First-principles data

According to DFT (PBEsol), Bi2GeO5 in Cmc21 has a volume of 14.4 Å³/atom. Experiment gives it a volume of 14.46 Å³/atom (diffraction). At the SevenNet-0 (machine-learned potential) level, Hf5ZrIr4Cu2 in C2/m (remark: doubtful: it relaxed to a cell whose proportions differ from the given one's by over 8%) shows a volume of 17.7 Å³/atom. At the r2SCAN meta-GGA level, KZrSe2F in P21/m shows a volume of 25.5 Å³/atom. According to SevenNet-0 (machine-learned potential), ordered Mg0.5Hg0.5S in Pmc21 has a volume of 25.1 Å³/atom. At the DFT (PBEsol) level, Ca3CoMnO6 in R-3c shows a volume of 11.2 Å³/atom. Experiment gives Ca3CoMnO6 (R-3c) a volume of 11.58 Å³/atom (diffraction). At the r2SCAN meta-GGA level, YSc2Al in P4mm shows a volume of 24.4 Å³/atom. According to SCAN+rVV10, Na2CdBr2Cl2 in Cmmm has a volume of 25.5 Å³/atom. At the DFT (PBEsol) level, Zr4CuSe4S4 in F-43m shows a volume of 21.6 Å³/atom.